First-principles data

vdW-DF-C09 predicts that RbLiH2Br2Cl2 in C2, #5 (C2 ordering, 44% unlike pairs) has a calculated band gap of 4.38 eV.
GW (G0W0 from r²SCAN) predicts that Rb2ReCl6 in Fm-3m, #225 has a calculated band gap of 3.76 eV.
HISS gives Dy2CuGa in P4/mmm (-0.75% uniaxial strain along [001]) (remark: not the ground state) a calculated band gap of 0.00 eV.
DFT (PBEsol) predicts that W3CrB4 in Imm2, #44 has a calculated band gap of 0.00 eV.
hybrid DFT (HSE06) predicts that ScGe2SbTe5 in P3m1, #156 has a calculated band gap of 0.66 eV.
In experiments on ZnTe (F-43m), the band gap is 2.26 eV. M06-SX predicts that ZnTe in P6_3/mmc, #194 (NiAs-type starting geometry) has a calculated band gap of 0.00 eV.
r²SCAN-L predicts that Zr2N2Te in P-3m1, #164 (uniaxial [11-20] strain of +0.75%) has a calculated band gap of 0.00 eV.
B3LYP predicts that MgHg2Be2Se5 in I-4m2, #119 has a calculated band gap of 2.06 eV.
As measured, TlCuSe (P4/nmm) has a band gap of 0.56 eV (polycrystal, doped, Arrhenius fit of Hall carrier density). TASK gives TlCuSe in P6_3/mmc, #194 a calculated band gap of 0.44 eV.
DFT (PBEsol) predicts that Y2Au4In3 in P-3m1, #164 has a calculated band gap of 0.00 eV.
DFT (PBEsol) gives InAl6P2As5 in Imm2 a calculated band gap of 1.21 eV.
DFT (r2SCAN) gives TlNaZn3O4 in Cm, #8 a calculated band gap of 2.32 eV.
hybrid DFT (HSE06) predicts that Hf2Ti4AgSb in Pm, #6 has a calculated band gap of 0.00 eV.
hybrid DFT (HSE06) gives La2CrIr3P4 in P-4m2, #115 a calculated band gap of 0.00 eV.
DFT (r2SCAN) predicts that Ag2BiAsSe4 in Imma, #74 (pressurized to 3 GPa) has a calculated band gap of 0.00 eV.
DFT (r2SCAN) gives InGa5AsSb5 in P3m1 (-1.2% uniaxial strain along [0001]) a calculated band gap of 0.28 eV.
evGW@r²SCAN gives Ca2B2SiO7 in P-421m a calculated band gap of 9.34 eV.
HSE06+D3 predicts that C2H6N10O2 in P-1 (at 1.5 GPa) has a calculated band gap of 4.50 eV.
DFT (PBEsol) gives MnRhAs in P-62m, #189 (++− spin pattern) a calculated band gap of 0.00 eV.
hybrid DFT (HSE06) gives In4GeS3 in I4/mmm, #139 (pressurized to 1 GPa) a calculated band gap of 0.00 eV.
hybrid DFT (HSE06) predicts that ZrMo6P4 in P-6m2, #187 has a calculated band gap of 0.00 eV.
When GaTe0.5Se0.5 (alloy, monoclinic, C2/m) is measured, the band gap is 1.8 eV (nanostructure, photoluminescence). r²SCAN+D3(BJ) predicts that Ga2TeSe in P-3m1, #164 (pressurized to 4 GPa) has a calculated band gap of 0.56 eV.
AM05 predicts that In4GaYN6 in P3, #143 has a calculated band gap of 0.79 eV.
hybrid DFT (HSE06) gives Ga2Mg5Bi in I4/mmm (+1.6% biaxial strain in the (001) plane, other dimensions held) a calculated band gap of 0.00 eV.